DFT results

1. Rb2MgCdF6 in #225, substitutional Cu on the Cd site (Cu_Cd), 1 out of 4: r2SCAN+D4 M_tot per cell 1 μB, maximum site-projected spin moment 0.805 μB
2. Cs2FeF6 in #164, (11-20) surface plane, 9.1 Å thick: DFT-PBEsol EA 5.58 eV
3. InAuAs2 in C2/m, neutral Au vacancy, 36-atom cell: DFT-PBEsol average displacement of first-nearest-neighbor atoms away from the defect site -0.152 Å, max. displacement of host atoms 0.207 Å
4. GePbC in #164, (11-20) surface plane, 5.8 Å thick: DFT (LDA) E_vac − E_F 4.83 eV
5. CoAg in P-3m1: PET-OMat-S (machine-learned potential) E_f 0.24 eV per atom
6. ordered Ta1.25Nb0.75N3 in #6: DFT-HSE06 calculated energy gap 0.00 eV
7. In6AlP3As4 in #8, substitutional Si on the As site (Si_As) (site 4 of 4), 1 out of 12: DFT-PBEsol unit-cell edge length a 6.672 Å, unit-cell parameter b 3.861 Å, c-axis length 22.83 Å, doped-site bond distance d_avg, averaged over the 6 nearest neighbours 2.797 Å, volume change per atom -0.191 %
8. Sc4Ru3Si in #123, (110) surface plane, 11.4 Å thick: BLYP electronic DOS in a window of about ±0.2 eV centered on the Fermi energy 0.627 states/eV per atom
9. LaRh2Zn5 in #71: DFT-PBEsol volume per atom 16.9 Å^3/atom
10. Mo2C in #60, (110) surface plane, 3.7 Å thick: HISS (remark: doubtful: it includes the strain energy of another functional's geometry) surface energy γ 3.14 J m-2
11. La2Rh3GaSi4 in #115, neutral Rh vacancy (V_Rh) (5-fold site), supercell size: 30 atoms: DFT-r2SCAN electronic DOS in a window of about ±0.4 eV centered on the Fermi energy 0.462 states/eV per atom
12. BaPt4Al6 in #187: DFT-r2SCAN unit-cell edge length a 7.348 Å, c-axis length 4.129 Å
13. WNi2 in Immm, (110) surface, 6.4 Å film: HISS (remark: doubtful: it includes the strain energy of another functional's geometry) surface energy γ 2.89 J m-2
14. AlTiSiN in #186, (10-10) surface plane, 7.4 Å thick: DFT-r2SCAN (remark: doubtful: a label or description may not fit the structure that was computed) E_vac − E_F 3.80 eV
15. Sc2ZrN3 in #164, (10-10) surface plane, 8.3 Å thick: DFT-HSE06 calculated energy gap 0.00 eV
16. RbMnP in #129, (101) surface plane, 14.5 Å thick: DFT-PBEsol surface energy γ 0.63 J m-2
17. TaW3Mo8 in #71, (001) surface plane, 14.2 Å thick: PET-MAD-S 1.6 (machine-learned potential) surface energy γ 3.48 J m-2
18. ZrCuGaGe in P4/nmm, Zn substituting for Cu, 1 in 8: DFT-PBEsol electronic DOS in a window of about ±0.4 eV centered on the Fermi energy 0.472 states/eV per atom
19. FePO4 in #2: r2SCAN+rVV10 maximum site-projected spin moment 3.971 μB [expt.: FePO4 (Pnma): ordered moment 4.15 μB (for Fe, at 2 K, by neutron diffraction, on a powder)]
20. CaPd4Sn2 in #140, substitutional Cd on the Pd site (Cd_Pd), 1 out of 16: DFT-PBEsol (remark: doubtful) ΔE_sub 0.87 eV
21. fergusonite YNbO4 in C2/c, Mo substituting for Y, 1 in 4: DFT-HSE06 (remark: doubtful: it includes the strain energy of another functional's geometry) ΔE_sub 7.11 eV
22. YInSe2 in #160, neutral antisite In on the Se sublattice (In_Se) (3-fold site), 28-site supercell, all Δμ = 0 relative to the elemental phases: AM05 (remark: doubtful: it includes the strain energy of another functional's geometry) formation enthalpy 3.45 eV
23. CaCuSn in #157, neutral Ca vacancy (V_Ca), 27-site supercell, all Δμ = 0 relative to the elemental phases: rev-vdW-DF2 (remark: doubtful: it includes the strain energy of another functional's geometry) formation enthalpy 2.36 eV
24. ordered Mg0.5Zn0.5O in #65, neutral Zn vacancy (V_Zn) (site 2 of 2), 24-site supercell, all Δμ = 0 relative to the elemental phases: DFT-PBEsol formation enthalpy 4.24 eV
25. HfSTe in #10, two-dimensional crystal, 1L: PET-MAD-S 1.6+D3(BJ) (machine-learned potential) E_f -1.34 eV per atom
26. SrTeH6 in C2/m: DFT-PBEsol frequency of the highest optical mode at Γ in the computed cell 1624 cm^-1
27. CsCl-type PdCu, substitutional Si on the Cu site (Si_Cu), 1 out of 16: r2SCAN+rVV10 ΔE_sub -2.51 eV
28. Sn3CdS4 in #221: BLYP E_f -0.48 eV per atom
29. WReS3Se, two-dimensional crystal: N12 electronic DOS in a window of about ±0.4 eV centered on the Fermi energy 0.412 states/eV per atom
30. TiNb3Mo4 in #47, substitutional Hf on the Nb site (Hf_Nb) (site 1 of 2), 16.7% Hf substitution: DFT-r2SCAN (remark: doubtful) electronic DOS in a window of about ±0.4 eV centered on the Fermi energy 0.998 states/eV per atom
31. K2CuO2 in #139, (100) surface plane, 7.7 Å thick: DFT (LDA) net magnetization 0.00 Bohr magnetons per atom
32. Nb2Mn3Pd in #194: r2SCAN+rVV10+SOC electronic DOS in a window of about ±0.4 eV centered on the Fermi energy 0.875 states/eV per atom